Simulation summary

formula  symmetry  case  experimental value  theory  result
RhAl3  Pmmn  -  -  DFT (PBEsol)  density of states within about 0.2 eV of the Fermi level 0.117 states/eV per atom; shear modulus (Hill average) 68.84 GPa; Young's modulus (Hill average) 178.4 GPa; energy relative to the P63/mmc structure 65.04 meV/atom; Poisson's ratio (Hill average) 0.295; longitudinal speed of sound in a polycrystal 6.659 km/s
copper manganese tin sulfide (Cu$_2$MnSnS$_4$)  I$\bar{4}$, No. 82  cell parameters taken from Cu$_2$MgSnS$_4$  unstrained Cu2MnSnS4 (I-42m): ordered moment 4.28 μB (single crystal, for Mn, 2 K, single-crystal neutron diffraction)  optB86b-vdW  density of states within about 0.2 eV of the Fermi level 0.104 states/eV per atom; spin polarisation near the Fermi level -5.33 %; largest spin moment on one atom 4.074 μB
Al$_3$CuY$_3$Ge$_2$  P$\bar{6}$2m, No. 189  -  -  MS2  density of states within about 0.2 eV of the Fermi level 0.422 states/eV per atom
Rh3Ag2Sb  P-3m1  -  -  DFT (PBEsol)  density of states within about 0.2 eV of the Fermi level 0.880 states/eV per atom
Ti$_5$Mg  P$\bar{6}$m2, No. 187  under an applied pressure of 10 GPa  -  DFT-LDA  density of states within about 0.2 eV of the Fermi level 0.959 states/eV per atom
Zn2RhCu  P4mm  -  -  r²SCAN+SOC  density of states within about 0.2 eV of the Fermi level 0.390 states/eV per atom
Zr$_2$WTaC$_4$  Pmm2, No. 25  -  -  rev-vdW-DF2  density of states within about 0.2 eV of the Fermi level 0.719 states/eV per atom
Cu$_6$NbTi$_2$  P6/mmm, No. 191  -  -  r2SCAN meta-GGA  density of states within about 0.2 eV of the Fermi level 0.496 states/eV per atom